First-principles data

compound, symmetry, case, method, result, expt.
Ba2GdInTe5, Cmc21, on the r2SCAN+rVV10 structure, r2SCAN0, calculated energy gap 2.24 eV, -
mullite-type Bi2Fe4O9, -, -, rev-vdW-DF2, μ_spin(Fe) 3.45 μ_B; μ_spin(O) 0.34 μ_B, "ordered moment = 3.52 μB (single crystal, for Fe, 15 K, single-crystal neutron diffraction)"